Computed values

* ZrTi3C2S2 in P3m1: r2SCAN average interband dielectric loss factor ε″ over the 800–2500 nm band 36
* PbSb2O6 in P-31m, No. 162: r2SCAN energy offset between the first and second valence bands 1.33 eV
* FrMn5Se8 in C2/m, No. 12: r2SCAN total spin magnetization with SOC 20.00 μB per formula unit
* CaPb2Sn3Se6 in C2/m, No. 12, 119Sn Mössbauer effect: r2SCAN+rVV10 mean isomer shift δ with respect to CaSnO3 or SnO2 3.85 mm/s
* Sc4FeTe in C2/c: r2SCAN D(E_F) 0.48 per eV per atom
* SiO2 in C2/c, No. 15: r2SCAN atomic volume 18 Å^3/atom [experiment: volume = 17.22 Å³/atom (diffraction)]
* Pd7SnP2Te2 in I4/mmm, No. 139: r2SCAN zz component of the Sn electric-field-gradient tensor in its principal axis system 5.19 ×10²¹ V/m², quadrupole asymmetry parameter for tin 0.00, zz component of the P electric-field-gradient tensor in its principal axis system -3.62 ×10²¹ V/m², quadrupole asymmetry parameter for phosphorus 0.00, zz component of the Te electric-field-gradient tensor in its principal axis system -16.9 ×10²¹ V/m², quadrupole asymmetry parameter for tellurium 0.00
* MnCrSnCl6 in Cc, No. 9: r2SCAN+U+rVV10 Bader volume averaged over Mn sites 11.3 Å3, Bader volume averaged over Cr sites 11.5 Å3, Bader volume averaged over Sn sites 23.0 Å3, Bader volume averaged over Cl sites 29.6 Å3
* YMg6Al in Amm2: r2SCAN reflectivity at 450 nm 68 %, reflectivity at 550 nm 73 %, reflectivity at 633 nm 76 %, reflectivity at 650 nm 76 %
* ZrCl3 in C2/m, No. 12: r2SCAN + SOC r2SCAN band gap with spin-orbit coupling 0.57 eV
* Sc3AsSe2 in C2/m, No. 12: r2SCAN zz component of the As electric-field-gradient tensor in its principal axis system 0.22 ×10²¹ V/m², quadrupole asymmetry parameter for arsenic 0.97, magnitude of the As quadrupole coupling constant 1.64 MHz, highest zero-field quadrupole resonance frequency of the As nuclei 0.943 MHz
* Ga4Bi3As in R3m, No. 160: r2SCAN+rVV10 D(E_F) 0.069 per eV per atom
* ordered Ba0.5Sr0.5CuO2 in P4/mmm, No. 123: r2SCAN+U shortest Cu–O bond length 1.98 Å, shortest Sr–O bond length 2.60 Å, shortest Ba–O bond length 2.76 Å
* Y4PS3 in I4/mmm, No. 139: r2SCAN worst-axis ρ_0λ 23.5 ×10⁻¹⁶ Ω m²
* K4AmP2S8 in Ibam, No. 72: r2SCAN+rVV10 Bader volume averaged over K sites 21.3 Å3, Bader volume averaged over Am sites 22.7 Å3, Bader volume averaged over P sites 10.0 Å3, Bader volume averaged over S sites 31.3 Å3
* La4Ga6O15 in Ima2, No. 46: r2SCAN conduction-band effective mass 0.40 m_0
* Ta2RuSi2 in P4/mbm, No. 127: r2SCAN imaginary dielectric function ε_2 (interband only) at 0.5 eV 13, imaginary dielectric function ε_2 (interband only) at 0.75 eV 32, imaginary dielectric function ε_2 (interband only) at 1 eV 32, imaginary dielectric function ε_2 (interband only) at 1.25 eV 21, imaginary dielectric function ε_2 (interband only) at 1.5 eV 21, imaginary dielectric function ε_2 (interband only) at 2 eV 24
* Y2Ir3Si4 in Cmce: r2SCAN volume-normalised absorption cross-section of a small spherical particle in water over 400–700 nm 16 μm²/μm³, volume-normalised absorption cross-section of a small spherical particle in water over 700–1350 nm 5.9 μm²/μm³
* SrCa2F7 in Cm, No. 8: r2SCAN 46 component of the elastic stiffness tensor in Voigt notation -2.2 GPa
* Na2InVF8 in Cmmm, No. 65: r2SCAN+U shortest V–F bond length 1.88 Å, shortest In–F bond length 2.01 Å, shortest Na–F bond length 2.23 Å
* Mg4Pd3 in R-3, No. 148: r2SCAN ⟨q_Bader⟩(Mg) 1.54 e, ⟨q_Bader⟩(Pd) -2.06 e
* Mg2ZnO3 in P-3m1, No. 164: r2SCAN energy offset between the first and second valence bands 0.00 eV
* La3As2Te in P-3m1: r2SCAN+rVV10 imaginary dielectric function ε_2 (interband only) at 0.5 eV 31, imaginary dielectric function ε_2 (interband only) at 0.75 eV 7.0, imaginary dielectric function ε_2 (interband only) at 1 eV 2.1, imaginary dielectric function ε_2 (interband only) at 1.25 eV 0.98, imaginary dielectric function ε_2 (interband only) at 1.5 eV 0.52, imaginary dielectric function ε_2 (interband only) at 2 eV 3.7
* La2Zn5Al3 in Ibam, No. 72: r2SCAN 11 component of the elastic stiffness tensor in Voigt notation 122 GPa, 12 component of the elastic stiffness tensor in Voigt notation 56.8 GPa, 13 component of the elastic stiffness tensor in Voigt notation 55.6 GPa, 22 component of the elastic stiffness tensor in Voigt notation 133 GPa, 23 component of the elastic stiffness tensor in Voigt notation 43.0 GPa, 33 component of the elastic stiffness tensor in Voigt notation 133 GPa
* Y6Mg5Sb in Cmmm, No. 65: r2SCAN D(E_F) 0.78 per eV per atom
* MgZr2Pd9 in P4/mmm, No. 123: r2SCAN reflectivity at 450 nm 61 %, reflectivity at 550 nm 63 %, reflectivity at 633 nm 60 %, reflectivity at 650 nm 59 %
* HgCd4Cl8 in C2/m, No. 12: r2SCAN+rVV10 enthalpy of formation -1.3 eV atom⁻¹
* Gd2O2Se in P-3m1, No. 164: r2SCAN zz component of the Gd electric-field-gradient tensor in its principal axis system -0.75 ×10²¹ V/m², quadrupole asymmetry parameter for gadolinium 0.01, magnitude of the Gd quadrupole coupling constant 23.1 MHz, highest zero-field quadrupole resonance frequency of the Gd nuclei 11.5 MHz, zz component of the O electric-field-gradient tensor in its principal axis system -1.69 ×10²¹ V/m², quadrupole asymmetry parameter for oxygen 0.01
* C20H14O10Zn in P-1: r2SCAN+rVV10 number of 2p electrons per oxygen atom in filled states 4.7, mean energy of the filled oxygen 2p states measured from the valence band edge -3.76 eV
* NbNi4Zn5 in P4/mmm: r2SCAN Bader volume averaged over Nb sites 15.9 Å3, Bader volume averaged over Ni sites 12.2 Å3, Bader volume averaged over Zn sites 11.9 Å3
* Co2(CO3)Cl2 in P2_1/m, No. 11: r2SCAN+U+rVV10 density-of-states mass m_d* for holes 15 m_0, N_V (300 K) 1.4e+21 cm^-3, separation of the two highest valence bands in the VBM spin channel 0.00 eV
* Rb2VW3O12 in C2/m, No. 12: r2SCAN+U atomic volume 15 Å^3/atom